Computed values

compound	space group	case	theory	remark	result	experiment
Mg₄SSe₂Te	No. 12	-	DFT (r2SCAN)	doubtful	hole mass (harmonic mean over directions) 0.516 m_e	-
Zn₄TiZr	No. 216	-	hybrid DFT (HSE06)	-	density of states within about 0.2 eV of the Fermi level 0.281 states/eV per atom; spin polarisation near the Fermi level 1.10 %; largest spin moment on one atom 1.630 μB	-
CaInGe	C2/m	on the lattice of SrInGe	DFT (PBEsol)	-	density of states within about 0.2 eV of the Fermi level 0.342 states/eV per atom; Drude plasma energy (mean over directions) 3.539 eV; resistivity times mean free path, ρλ (mean over directions) 27.73 10⁻¹⁶ Ω m²	-
Ag₂Na₃F₄Br	No. 8	-	DFT (PBEsol)	doubtful	hole mass (harmonic mean over directions) 2.551 m_e	-
Mg₃CaTe₄	No. 221	-	DFT (PBEsol)	-	volume 27 Å³/atom	-
NiCu₂Y₆Mg₃	No. 65	(010)-plane biaxial strain: -0.5%	DFT (r2SCAN)	-	lattice constant a 4.895 Å; lattice constant b 14.82 Å; lattice constant c 7.939 Å; density 4.568 g/cm³; mean distance to the nearest neighbour 3.045 Å; shortest distance from Ni to its first shell of neighbours 2.935 Å	-
RuLiF₆	No. 149	(112̄0)-plane biaxial strain: +3%	hybrid DFT (HSE06)	-	volume 13 Å³/atom	-
AlIn₂As₂Sb	No. 44	-	BEEF-vdW	-	energy of formation -0.2 eV/atom	-
strontium orthostannate (Sr₂SnO₄)	No. 64	P = 2.5 GPa	DFT (PBEsol)	without LO-TO splitting	top optical phonon 759 cm-1	-
zinc-blende cadmium sulfide	-	-	PBEsol+D3(BJ)	-	computed band gap 1.1 eV	band gap 2.4 eV (zincblende, 300 K, direct)
marcasite-type ruthenium diantimonide	-	-	SCAN+rVV10	-	volume 21 Å³/atom	volume 21.05 Å³/atom (diffraction)
Sc2PSb	P4/mmm	-	LDA+U	-	volume 21 Å³/atom	-
CSi₃	No. 59	-	DFT-LDA	-	computed band gap 0.0 eV	-
Ag2Zn2AlGaTe6	P1	-	hybrid DFT (HSE06)	-	volume 30 Å³/atom	-
W₅Ta₃	No. 65	-	BLYP	doubtful: it includes the strain energy of another functional's geometry	energy of formation -0.1 eV/atom	-
VCdMgO₄	No. 8	-	DFT (PBEsol)	without LO-TO splitting	top optical phonon 717 cm-1	-
D019 Co₃W	-	(101̄0) biaxial strain, ε_∥ = +3%, ε_⊥ = 0	optB88-vdW	-	density of states within about 0.2 eV of the Fermi level 0.810 states/eV per atom; spin polarisation near the Fermi level -9.30 %; largest spin moment on one atom 0.422 μB	-
Mg3ZnTe4	Pmm2	-	mTASK	-	computed band gap 3.7 eV	-
In₂PdSc	No. 123	-	PET-MAD-S 1.6 (machine-learned potential)	without LO-TO splitting	top optical phonon 187 cm-1	-
BaSrIr2Ge6	Amm2	-	PET-OMAD-S (machine-learned potential)	-	bulk modulus 88 GPa	-
NiPdCaP₂	No. 119	-	DFT-LDA	-	computed band gap 0.0 eV	-
BeKSb	No. 194	-	hybrid DFT (HSE06)	-	energy of formation -0.3 eV/atom	-
Al₃PtNb₂	No. 65	(001)-plane biaxial strain: +2%	HISS	without LO-TO splitting	top optical phonon 355 cm-1	-
Cd₃Zn₂SSe₄	No. 44	-	Stillinger-Weber (force field)	-	lowest optical phonon at the zone centre (negative if imaginary) 65.31 cm⁻¹	-
SnCdCu₂Se₃Te	No. 8	(010)-plane biaxial strain: -1.5%	DFT-LDA	-	volume 24 Å³/atom	-
CuCdOS	No. 129	-	HSE03	doubtful: it relaxed to a cell whose proportions differ from the given one's by over 8%; without LO-TO splitting	top optical phonon 614 cm-1	-
Fe2Co3Si	P-3m1	-	HSEsol	-	bulk modulus 226 GPa	-
B₅P₃Sb₂	No. 160	(0001)-plane biaxial strain: +3%	DFT (PBEsol)	-	lowest optical phonon at the zone centre (negative if imaginary) 79.68 cm⁻¹	-
CaMgSeS	Amm2	-	DFT (PBEsol)	-	computed band gap 2.6 eV	-
niobium pentoxide (Nb₂O₅)	No. 11	-	CHGNet 0.3.0+D3(BJ) (machine-learned potential)	-	highest zone-centre vibration of the computed cell 915.5 cm⁻¹	-
Cu₄AlTa	No. 216	-	r2SCAN+rVV10	-	density of states within about 0.2 eV of the Fermi level 0.844 states/eV per atom	-
Ru₃WSi₄	No. 146	at the lattice parameters of WRu₃Ge₄	DFT (PBEsol)	-	density of states within about 0.2 eV of the Fermi level 0.653 states/eV per atom	-